First-principles data

Zr2Ga in I4/mcm
functional: r2SCAN+D3
lattice constant a: 6.660 Å
lattice constant c: 5.416 Å
expt.: a = 6.708, c = 5.437 Å (diffraction)

Ce-Ir compound CeIr$_2$ in Fd-3m
functional: r²SCAN
lattice constant a: 7.583 Å
expt.: a = 7.581 Å (single crystal, single-crystal X-ray diffraction)

ScPd in Pm-3m
functional: HSE
lattice constant a: 3.301 Å
expt.: a = 3.282 Å (CsCl type)

Ba$_3$Ho$_2$P$_4$S$_{16}$ in Pbcn
functional: HSEsol
lattice constant a: 18.974 Å
lattice constant b: 10.213 Å
lattice constant c: 12.518 Å
expt.: a = 19.088, b = 10.248, c = 12.565 Å (293 K, diffraction, on the paper's own axes)

tetragonal thallium indium ditelluride in I4/mcm
functional: vdW-DF2
lattice constant a: 9.046 Å
lattice constant c: 7.609 Å
expt.: a = 8.494 Å

1T-platinum disulfide
functional: r²SCAN
lattice constant a: 3.553 Å
lattice constant c: 5.598 Å
expt.: a = 3.537 Å (CdI2 type)

YSi$_2$ (yttrium disilicide) in P6/mmm
functional: revPBE
lattice constant a: 4.123 Å
lattice constant c: 3.983 Å
expt.: a = 3.83, c = 4.14 Å (diffraction)

cotunnite (lead chloride)
functional: GGA-PBEsol
lattice constant a: 7.548 Å
lattice constant b: 4.488 Å
lattice constant c: 9.080 Å
expt.: a = 7.608, b = 4.525, c = 9.03 Å (on the paper's own axes)

LaNiC2 in Amm2
functional: GGA-PBEsol
lattice constant a: 3.950 Å
lattice constant b: 4.526 Å
lattice constant c: 6.033 Å
expt.: a = 3.957, b = 4.561, c = 6.199 Å (orthorhombic CeNiC2 type, 300 K, neutron powder diffraction, on the paper's own axes)

Bi2MoO6 in P21/c
functional: r2SCAN+D3
remark: D3 may have made this false
lattice constant a: 17.189 Å
lattice constant b: 22.436 Å
lattice constant c: 5.565 Å
cell angle β: 90.46 degrees

ErFeO3 in Pnma
functional: r2SCAN+D4
lattice constant a: 5.565 Å
lattice constant b: 7.538 Å
lattice constant c: 5.201 Å
expt.: a = 5.593, b = 7.602, c = 5.269 Å (295 K, powder XRD, on the paper's own axes)

BaGa$_2$Ge$_2$O$_8$ in P2$_1$/c
functional: RPBE
lattice constant a: 8.979 Å
lattice constant b: 10.188 Å
lattice constant c: 9.650 Å
cell angle β: 90.36 degrees